PET-OMat-S (machine-learned potential) run on W3MoSi2C6 (P3m1), neutral W vacancy (site 2 of 3), 48-atom cell, from the pure elements finished: formation energy = 2.4 eV
DFT (PBEsol) run on Pd9CuBi2 (P4/mmm), Ni substituting for Pd (site 4 of 4), 1 in 18 finished: lattice constant a = 3.995 Å, lattice constant c = 11.76 Å, mean distance from the doped site to its 12 nearest neighbours = 2.749 Å, change in volume per atom = -0.993 %
MS-PBEl run on hexagonal Al2Pt3Sr (P6/mmm, No. 191), Si replacing Al (Si_Al), Si doping level: 8.33% finished: density of states within about 0.4 eV of the Fermi level = 0.290 states/eV per atom
WC run on NaBH4 (P42/nmc) (remark: doubtful: it includes the strain energy of another functional's geometry) finished: formation energy = -0.3 eV/atom [measured: NaBH4 (Fm-3m): formation enthalpy = -188.6 kJ/mol, or -0.3258 eV/atom (298 K)]
DFT (PBEsol) run on monoclinic NiIrTa2Si4 (Pm, No. 6) finished: volume = 14 Å³/atom
DFT (PBEsol) run on rhombohedral Po finished: volume = 36 Å³/atom [measured: volume = 36.61 Å³/atom (diffraction)]
r2SCAN meta-GGA run on trigonal ZnCuPtY3Mg3 (P3, No. 143), neutral Mg self-interstitial (Mg_i), calculated in a cell of 27 atoms finished: density of states within about 0.4 eV of the Fermi level = 0.632 states/eV per atom
LAK run on (110) cubic LaK2O6At surface (Fm-3m, No. 225), 9.2 Å thick film finished: electron affinity = 5.0 eV
r2SCAN+rVV10 run on tetragonal Ga2NiFe (P4/mmm, No. 123), Ru replacing Fe (Ru_Fe), site fraction 1/8 (remark: doubtful: the cells may be in different spin or electronic states, so their differences needn't come from the stated change) finished: substitution energy = -2.1 eV
r2SCAN meta-GGA run on inverse Heusler GaCoMn2 (F-43m, No. 216), Re replacing Mn (Re_Mn) (next to 4 Co and 4 Mn), site fraction 1/16 finished: density of states within about 0.4 eV of the Fermi level = 0.399 states/eV per atom, spin polarisation near the Fermi level = 23.15 %, net spin moment of the cell = 64 μB, largest spin moment on one atom = 3.777 μB
DFT (PBEsol) run on (11-20) rhombohedral KHS surface (R3m, No. 160), 4.9 Å thick film finished: electron affinity = 1.8 eV
HISS run on (010) monoclinic CuAu4Pd3 surface (C2/m, No. 12), 6.0 Å thick film (remark: doubtful: it includes the strain energy of another functional's geometry) finished: surface energy = 1.3 J/m2
DFT (PBEsol) run on SnTe3 (P4/mmm), As substituting for Sn, 1 in 8 finished: density of states within about 0.4 eV of the Fermi level = 0.468 states/eV per atom
HSE06 hybrid DFT run on tetragonal RhIrY2 (P4/mmm, No. 123), neutral Y on the Ir site (Y_Ir), calculated in a cell of 32 atoms finished: density of states within about 0.4 eV of the Fermi level = 0.358 states/eV per atom
DFT-LDA run on (010) monoclinic KGeF3 surface (P21/m, No. 11), 11.2 Å thick film finished: computed smallest direct gap = 4.373 eV
r2SCAN+SOC run on (11-20) hexagonal ZnLaAsN surface (P63mc, No. 186), 10.0 Å thick film finished: computed band gap = 0.0 eV
DFT (PBEsol) run on Pd3ZnIn2 (P4/mmm), (101) surface, 12.0 Å film finished: work function = 4.4 eV
LAK run on trigonal Ta2Ba3LiO9 (P-3m1, No. 164), neutral Ba monovacancy (V_Ba) (site 1 of 2), calculated in a cell of 30 atoms finished: density of states within about 0.4 eV of the Fermi level = 0.756 states/eV per atom
TM run on Nb4N5 (I4/m) finished: density of states within about 0.2 eV of the Fermi level = 0.215 states/eV per atom
HSE06 hybrid DFT run on Ir5Ge7 (I4mm), neutral Ge vacancy (5-fold site), 36-atom cell finished: density of states within about 0.4 eV of the Fermi level = 0.261 states/eV per atom
SevenNet-0 (machine-learned potential) run on tetragonal PtTiS4 (I41md, No. 109) finished: highest zone-centre vibration of the computed cell = 421.8 cm⁻¹
DFT-LDA run on BiGaSnTe (R3m), P substituting for Sn, 1 in 7 finished: density of states within about 0.4 eV of the Fermi level = 0.176 states/eV per atom
r2SCAN+D3(BJ) run on W3VS4Se4 (P3m1), neutral S vacancy (site 2 of 4), 36-atom cell finished: mean outward shift of the defect site's first shell of neighbours = 0.438 Å, largest shift of a host atom = 1.699 Å
HSE06 hybrid DFT run on (010) orthorhombic CuSbS surface (Pnma, No. 62), 7.9 Å thick film finished: computed band gap = 0.0 eV